Computed values

Formula	Space group	Case	measured	Theory	Calculated Eg [eV]
ZnGeTe2	P4/mmm	on the lattice of ZnCdTe2	-	DFT (PBE)	0.00
Sc2GaAlO6	P-6m2	-	-	DFT (PBEsol)	3.30
rhombohedral BaTiO3	R3m	-	BaTiO3 (P4mm): band gap = 3.3 eV (n-type)	GW (G0W0@PBE)	4.29
Mg3CdZn2O6	P3m1	under 5 GPa pressure	-	mBJ	3.29
MnCl2	C2/m	-	-	r2SCAN meta-GGA	3.04
CsCdF2I	Pmmm	+1% biaxial strain in the (001) plane	-	PBE0@PBE	3.91
SnCdO2	P4mm	-	-	DFT-LDA	0.40
GeSb2S4	-	nanosheet	-	HSEsol	0.41
GeO2	C2	-	GeO2 (amorphous): optical gap = 5.63 eV	HSE06@PBE	5.33
rock-salt BaSe	Fm-3m	-	band gap = 3.6 eV	GW (G0W0@PBE)	3.22
Fe3Pt2	P4/mmm	nonmagnetic calculation	-	r2SCAN meta-GGA	0.00
TiNbGe4	Amm2	same cell size and shape as TiNbSi4	-	r2SCAN meta-GGA	0.00